Eu2Ti2O7 pyrochlore: theory against experiment

Density
- lab: 6510 kg/m³, or 6.51 g/cm³
- calculated, r2SCAN: 6.4 g/cm³

Volume
- lab: 12.08 Å³/atom (293 K, diffraction)
- calculated, r2SCAN: 12.06 Å³/atom

Formation energy
- lab: -3647 kJ/mol, or -3.436 eV/atom (formation enthalpy, powder, 298.15 K, oxide melt solution calorimetry)
- calculated, r2SCAN: -3.344 eV/atom